Computed values

We ran PET-OMat-S (machine-learned potential) on Cr1 Fe1 In1 O4 (R3m) (remark: without LO-TO splitting) and found that its top zone-centre optical mode is 590 1/cm. When moganite (SiO2) (C2/c) is calculated with GGA-PBEsol (remark: without LO-TO splitting), the top zone-centre optical mode is 1176 1/cm. Experimentally, SiO2 (P42/mnm) has a highest zone-centre phonon of 966.2 cm⁻¹ (Raman). When Ga2 In6 Se5 Te3 (Pm) is calculated with MACE-MPA-0+D3(BJ) (machine-learned potential) (remark: without LO-TO splitting), the top zone-centre optical mode is 240 1/cm. When LaAsO4 (I41/amd) is calculated with r²SCAN (remark: without LO-TO splitting), the top zone-centre optical mode is 854 1/cm. When an ultrathin sheet of Ga2 Se1 Te2 is calculated with GGA-PBE (remark: without LO-TO splitting), the top zone-centre optical mode is 214 1/cm. We ran r²SCAN on Al1 Cu1 O6 Ti2 (R3) ((0001) in-plane biaxial strain of +2.4%) (remark: without LO-TO splitting) and found that its top zone-centre optical mode is 694 1/cm. We ran GGA-PBEsol on Al1 In1 O3 (R3c) ((0001) in-plane biaxial strain of +2.25%) (remark: without LO-TO splitting) and found that its top zone-centre optical mode is 645 1/cm. We ran SevenNet-0 (machine-learned potential) on Cu1 Pd1 Sn2 (P-3m1) (remark: without LO-TO splitting) and found that its top zone-centre optical mode is 206 1/cm. We ran LDA on Pb2In2Se5 (P-3m1) (remark: without LO-TO splitting) and found that its top zone-centre optical mode is 189 1/cm. When NaBaInP2 (P-4m2) is calculated with PET-OMAD-S (machine-learned potential) (remark: without LO-TO splitting), the top zone-centre optical mode is 275 1/cm. We ran PET-OMAD-S (machine-learned potential) on C2 Si1 Ti1 (P3m1) (remark: without LO-TO splitting) and found that its top zone-centre optical mode is 839 1/cm. We ran GGA-PBEsol on Bi1 K1 Zn1 (P4/nmm) (remark: without LO-TO splitting) and found that its top zone-centre optical mode is 153 1/cm. When Ba (P63/mmc) is calculated with GGA-PBEsol (remark: without LO-TO splitting), the top zone-centre optical mode is 77 1/cm. When molybdomenite (PbSeO3) ((001) in-plane biaxial strain of +0.8%) is calculated with rVV10 (remark: without LO-TO splitting), the top zone-centre optical mode is 722 1/cm. We ran PET-MAD-S 1.6 (machine-learned potential) on C3 Ge2 Sn5 (P3m1) (remark: without LO-TO splitting) and found that its top zone-centre optical mode is 624 1/cm. When ordered Ga0.5Al0.5N (R3m) ((11-20) in-plane biaxial strain of +3%) is calculated with r²SCAN (remark: without LO-TO splitting), the top zone-centre optical mode is 674 1/cm. We ran PET-MAD-S 1.6 (machine-learned potential) on wurtzite ZnS ((0001) in-plane biaxial strain of -1%) (remark: without LO-TO splitting) and found that its top zone-centre optical mode is 338 1/cm. Measurements on unstrained ZnS (F-43m) find a highest zone-centre phonon of 278 cm⁻¹ (at 16 K, by Raman scattering). We ran CHGNet 0.3.0 (machine-learned potential) on Te1 Zn1 (remark: without LO-TO splitting) and found that its top zone-centre optical mode is 156 1/cm. In the lab, it shows a highest zone-centre phonon of 177 cm⁻¹ (zinc blende, single crystal, 300 K, off-resonance Raman). When an ultrathin sheet of Sb2 Se1 Te2 (both in-plane lattice constants changed by +1.2%) is calculated with PET-MAD-S 1.6 (machine-learned potential) (remark: without LO-TO splitting), the top zone-centre optical mode is 193 1/cm. We ran optB88-vdW on Nb1 P1 (I41md) (under uniaxial strain of +3% in the [001] direction) (remark: without LO-TO splitting) and found that its top zone-centre optical mode is 368 1/cm. Measurements on unstrained Nb1 P1 (I41md) find a highest zone-centre phonon of 391 cm⁻¹ (single crystal, Raman at room temperature). When Cl1 Cu1 La1 P1 (R3m) is calculated with PET-MAD-S 1.6 (machine-learned potential) (remark: without LO-TO splitting), the top zone-centre optical mode is 409 1/cm. We ran GGA-PBEsol on In2GaAlSb4 (P3m1) (+1.2% biaxial strain in the (0001) plane) (remark: without LO-TO splitting) and found that its top zone-centre optical mode is 302 1/cm. We ran PET-OMAD-S (machine-learned potential) on In3 La1 (Pm-3m) (remark: without LO-TO splitting) and found that its top zone-centre optical mode is 138 1/cm. When Cd3HgTe2Se2 (Pm) is calculated with PET-OMAD-S (machine-learned potential) (remark: without LO-TO splitting), the top zone-centre optical mode is 178 1/cm. We ran GGA-PBE on C1 In2 N1 (R-3m) (remark: without LO-TO splitting) and found that its top zone-centre optical mode is 485 1/cm. When Co1 Cu1 Sc2 V2 (P4/mmm) is calculated with PET-OMat-S (machine-learned potential) (remark: without LO-TO splitting), the top zone-centre optical mode is 239 1/cm. We ran PET-OMAD-S (machine-learned potential) on Nb1 Si4 Ti3 (Pmmm) (remark: without LO-TO splitting) and found that its top zone-centre optical mode is 389 1/cm. We ran GGA-PBEsol on Al1 Ga1 Se4 Zn1 (I-4) (pressurized to 2 GPa) (remark: without LO-TO splitting) and found that its top zone-centre optical mode is 380 1/cm. When ordered KCl0.5I0.5 (P4/mmm) (in the Tl2ClI lattice) is calculated with r²SCAN (remark: without LO-TO splitting), the top zone-centre optical mode is 148 1/cm. We ran GGA-PBEsol on Na2 Nb1 O6 Ta1 (R3) (remark: without LO-TO splitting) and found that its top zone-centre optical mode is 780 1/cm. When Ag1 Ti2 (I4/mmm) (+3% strain along [110], no Poisson relaxation) is calculated with PET-OMat-S (machine-learned potential) (remark: without LO-TO splitting), the top zone-centre optical mode is 273 1/cm. We ran PET-OMat-S (machine-learned potential) on BaPd2Bi2 (P4/mmm) (remark: without LO-TO splitting) and found that its top zone-centre optical mode is 153 1/cm.